Simulation summary

Tl2Pb3ThTe6 (space group No. 12)
functional: r²SCAN+rVV10
volume: 35.4 Å³/atom

Zr3Ni6Ga2 (space group No. 229)
functional: r²SCAN
volume: 14.1 Å³/atom

La3AgZn (space group No. 63)
functional: r²SCAN
volume: 29.5 Å³/atom

Rb2KCu2Cl7 (space group No. 139)
functional: r²SCAN+U+rVV10
volume: 24.8 Å³/atom

MgHfGa2 (space group P4/mmm)
functional: r²SCAN
volume: 17.5 Å³/atom

Np2I8Br (space group No. 1)
functional: r²SCAN+rVV10
volume: 40.8 Å³/atom

Ag2Sc2SnS6 (space group No. 12)
functional: r²SCAN
volume: 21.4 Å³/atom

Ni6InSb (space group Pmm2)
functional: r²SCAN
volume: 12.5 Å³/atom

TlIn(SeO4)2 (space group No. 12)
functional: r²SCAN
volume: 16.6 Å³/atom

Tl2Pb3HfSe6 (space group C2/m)
functional: r²SCAN+rVV10
volume: 28.5 Å³/atom

TlNiCrCl6 (space group No. 149)
functional: r²SCAN+U+rVV10
volume: 25.8 Å³/atom

In11Sb3O24 (space group No. 1)
functional: r²SCAN
volume: 12.3 Å³/atom

GdNbO4 (space group No. 88)
functional: r²SCAN
volume: 12.8 Å³/atom

Nb4VW3 (space group No. 59)
functional: r²SCAN
volume: 16.6 Å³/atom

ZnSnP4O12 (space group No. 15)
functional: r²SCAN
volume: 13.1 Å³/atom

BaGdO3 (space group Imma)
functional: r²SCAN
volume: 16.7 Å³/atom

CdTh(AsO4)2 (space group No. 119)
functional: r²SCAN
volume: 13.8 Å³/atom

YTiC2 (space group No. 194)
functional: r²SCAN
volume: 12.9 Å³/atom

LiSrP3O9 (space group No. 2)
functional: r²SCAN
volume: 12.5 Å³/atom
experiment: volume 12.39 Å³/atom (296 K, diffraction)

PbGa2UBr8 (space group No. 10)
functional: r²SCAN+U
volume: 37.0 Å³/atom

Hf2ZrCu4Ge4 (space group Immm)
functional: r²SCAN
volume: 15.5 Å³/atom

Tl5Te2I (space group No. 140)
functional: r²SCAN+rVV10
volume: 34.3 Å³/atom

Hg6Ge2O7 (space group No. 12)
functional: r²SCAN
volume: 18.1 Å³/atom

Cr3CoIr12 (space group P4/mmm)
functional: r²SCAN
volume: 13.7 Å³/atom